Simulation summary

MS2 predicts that Li2AgAsS4 in #121 (+4.5% biaxial (100) strain at constant perpendicular cell length) has a calculated smallest valence-to-conduction band gap at the same k-point of 2.110 eV. PBEsol gives TiSiO4 in P2/c a calculated smallest valence-to-conduction band gap at the same k-point of 2.681 eV. LDA predicts that scandium cadmium aluminum oxide (ScCd3AlO6) in #160 (8 GPa) has a calculated smallest valence-to-conduction band gap at the same k-point of 0.723 eV. HSE06 gives RbNaTl2BrCl3 in #6 a calculated smallest valence-to-conduction band gap at the same k-point of 4.287 eV. rVV10 gives HfZr4S3Se7 in #156 (under uniaxial strain of +3% in the [11-20] direction) a calculated smallest valence-to-conduction band gap at the same k-point of 0.704 eV. HSE06 predicts that calcium hafnium nitride (CaHfN2) in #129 has a calculated smallest valence-to-conduction band gap at the same k-point of 2.852 eV. HSE06+D3(BJ) predicts that TiSn2S6 in P-31m has a calculated smallest valence-to-conduction band gap at the same k-point of 1.100 eV, a G_H of 26.69 GPa, a Hill-averaged Young's modulus of 66.49 GPa, an elastic constant C11 of 138.8 GPa, an elastic constant C12 of 41.65 GPa and an elastic constant C13 of 15.09 GPa. GLLB-SC predicts that HfO2 in Pca21 (-4.5% uniaxial strain along [001]) has a calculated smallest valence-to-conduction band gap at the same k-point of 7.342 eV. As measured, unstrained HfO2 (monoclinic, P21/c) has a smallest direct gap of 5.61 eV (powder, 300 K, diffuse reflectance).